Simulation summary

[PET-OMat-S (machine-learned potential)] MgPdAu6 (I4/mmm, no. 139): G_H = 22.04 GPa, polycrystalline Young's modulus (Hill) = 62.40 GPa, elastic stiffness c11 = 146.9 GPa, elastic stiffness c12 = 115.9 GPa, elastic stiffness c13 = 112.5 GPa, elastic stiffness c33 = 138.0 GPa
[PBEsol] GeAl2ZrO6 (P-3m1, no. 164): G_H = 63.21 GPa, polycrystalline Young's modulus (Hill) = 165.8 GPa, elastic stiffness c11 = 203.2 GPa, elastic stiffness c12 = 103.8 GPa, elastic stiffness c13 = 113.6 GPa, elastic stiffness c33 = 260.0 GPa
[PET-OMAD-S (machine-learned potential)] YRh2Sn (I4/mmm, no. 139): G_H = 54.30 GPa, polycrystalline Young's modulus (Hill) = 145.1 GPa, elastic stiffness c11 = 208.3 GPa, elastic stiffness c12 = 108.0 GPa, elastic stiffness c13 = 126.3 GPa, elastic stiffness c33 = 189.4 GPa
[PET-OMAD-S (machine-learned potential)] SrCa2As2 (P-3m1): G_H = 21.15 GPa, polycrystalline Young's modulus (Hill) = 53.50 GPa, elastic stiffness c11 = 71.08 GPa, elastic stiffness c12 = 29.16 GPa, elastic stiffness c13 = 28.57 GPa, elastic stiffness c33 = 40.76 GPa
[rVV10] CrBr2Cl (P1, no. 1): G_H = 12.28 GPa, polycrystalline Young's modulus (Hill) = 31.20 GPa, maximum atom-resolved spin moment = 2.802 μB, Poisson's ratio (Voigt–Reuss–Hill average) = 0.271
[PET-MAD-S 1.6 (machine-learned potential)] BaCu2TiS3Se (P1): G_H = 21.53 GPa, polycrystalline Young's modulus (Hill) = 55.82 GPa, Poisson's ratio (Voigt–Reuss–Hill average) = 0.296, v_L (polycrystal) = 4.145 km/s, transverse acoustic velocity v_T in polycrystalline form = 2.231 km/s, Debye temperature from elastic constants = 259.3 K
[SevenNet-l3i5 (machine-learned potential)] NaBi2TaO6 (R3, no. 146): G_H = 26.17 GPa, polycrystalline Young's modulus (Hill) = 68.84 GPa, elastic stiffness c11 = 127.8 GPa, elastic stiffness c12 = 84.88 GPa, elastic stiffness c13 = 26.21 GPa, elastic stiffness c33 = 75.87 GPa
[PET-OMAD-S (machine-learned potential)] alpha-copper indium diselenide: G_H = 20.03 GPa, polycrystalline Young's modulus (Hill) = 54.09 GPa, elastic stiffness c11 = 74.23 GPa, elastic stiffness c12 = 51.88 GPa, elastic stiffness c13 = 53.17 GPa, elastic stiffness c33 = 76.46 GPa; vs measured: shear modulus 21.81 GPa (polycrystal, 295 K, from pulse-echo speeds of sound), Young's modulus 68.8 GPa (chalcopyrite, ultrasound)
[PET-MAD-S 1.6 (machine-learned potential)] LaAg4In2 (I4/mmm, no. 139): G_H = 26.53 GPa, polycrystalline Young's modulus (Hill) = 70.63 GPa, elastic stiffness c11 = 123.9 GPa, elastic stiffness c12 = 52.65 GPa, elastic stiffness c13 = 37.42 GPa, elastic stiffness c33 = 124.9 GPa
[SevenNet-0 (machine-learned potential)] Na2CuBi (Cmcm): G_H = 9.34 GPa, polycrystalline Young's modulus (Hill) = 24.49 GPa, Poisson's ratio (Voigt–Reuss–Hill average) = 0.311, v_L (polycrystal) = 2.588 km/s, transverse acoustic velocity v_T in polycrystalline form = 1.355 km/s, Debye temperature from elastic constants = 152.3 K
[PET-MAD-S 1.6 (machine-learned potential)] Cr6S (P-31m): G_H = 26.44 GPa, polycrystalline Young's modulus (Hill) = 76.07 GPa, elastic stiffness c11 = 240.7 GPa, elastic stiffness c12 = 231.1 GPa, elastic stiffness c13 = 155.2 GPa, elastic stiffness c33 = 292.8 GPa
[PET-OMAD-S (machine-learned potential)] GaAlPSb (Pmc2_1, no. 26): G_H = 33.08 GPa, polycrystalline Young's modulus (Hill) = 84.36 GPa, Poisson's ratio (Voigt–Reuss–Hill average) = 0.275, empirical-model Hv = 4.996 GPa, v_L (polycrystal) = 4.990 km/s, transverse acoustic velocity v_T in polycrystalline form = 2.780 km/s
[PET-OMAD-S+D3(BJ) (machine-learned potential)] In3AlGa2P5Bi (Cm, no. 8): G_H = 28.27 GPa, polycrystalline Young's modulus (Hill) = 74.48 GPa, highest phonon frequency at q = 0 for the cell used in the calculation = 421.3 1/cm, excess enthalpy over a mechanical mixture of Cm In3Al3P5Bi and Cm In3Ga3P5Bi = -9.838 meV atom⁻¹, Poisson's ratio (Voigt–Reuss–Hill average) = 0.317, v_L (polycrystal) = 4.542 km/s
[Stillinger-Weber (force field)] Zn2Hg4STe5 (P3m1, no. 156): G_H = 17.42 GPa, polycrystalline Young's modulus (Hill) = 46.76 GPa, elastic stiffness c11 = 75.28 GPa, elastic stiffness c12 = 38.17 GPa, elastic stiffness c13 = 35.22 GPa, elastic stiffness c33 = 77.24 GPa
[PET-MAD-S 1.6+D3(BJ) (machine-learned potential)] CsRbAgCl7 (I-4m2, no. 119): G_H = 6.88 GPa, polycrystalline Young's modulus (Hill) = 18.07 GPa, highest phonon frequency at q = 0 for the cell used in the calculation = 379.7 1/cm, Poisson's ratio (Voigt–Reuss–Hill average) = 0.312
[SevenNet-0 (machine-learned potential)] K4IBrCl2F4 (Amm2, no. 38): G_H = 3.90 GPa, polycrystalline Young's modulus (Hill) = 10.85 GPa, highest phonon frequency at q = 0 for the cell used in the calculation = 357.4 1/cm, excess enthalpy over a mechanical mixture of I4mm K2BrClF2 and I4mm K2IClF2 = -2.279 meV atom⁻¹, Poisson's ratio (Voigt–Reuss–Hill average) = 0.392, v_L (polycrystal) = 2.807 km/s